Calculated properties

At the r²SCAN+rVV10 level, BaSrSb (space group P4/nmm) shows a plasma frequency of 0.53 eV, a √⟨v_F²⟩ of 2.13 ×10⁵ m/s, a ρλ of 425 ×10⁻¹⁶ Ω m², a lowest plasma frequency ω_p of 0.36 eV, a maximum plasma frequency of 0.60 eV and a ρλ along the most favorable axis of 371 ×10⁻¹⁶ Ω m².
At the r2SCAN meta-GGA level, LaGaO3 (space group I4/mcm, no. 140) shows a mean atomic volume of 12 A^3/atom. Measurements on LaGaO3 (Pnma) find a volume of 11.78 Å³/atom (diffraction).
According to r2SCAN meta-GGA, La2Cu4Sn3Ge (space group P-4m2, no. 115) has a 4p-projected local density of states at the Fermi level per eV per germanium atom of 0.32.
At the r²SCAN+rVV10 level, YCl3 (space group P-31c) shows a m_h (∥ ab) of 4.4 m_e and a c-axis hole effective mass of 0.91 m_e.
According to r2SCAN meta-GGA, SrWNiP2 (space group I-4m2, no. 119) has an interband ε_2 averaged over 800–2500 nm of 18.
According to HSE06 hybrid DFT, Li2BaMg2Si2 (space group R-3m, no. 166) has a calculated VBM–CBM gap of 0.0 eV.
At the r²SCAN+rVV10 level, KBaHI2 (space group P4/nmm, no. 129) shows a CBM effective mass of 0.64 m_e.
According to r2SCAN meta-GGA, Y2CuZn (space group P4/mmm, no. 123) has a wavelength of the dip in reflectivity of 410 nm and a minimum reflectance of the dip of 38 %.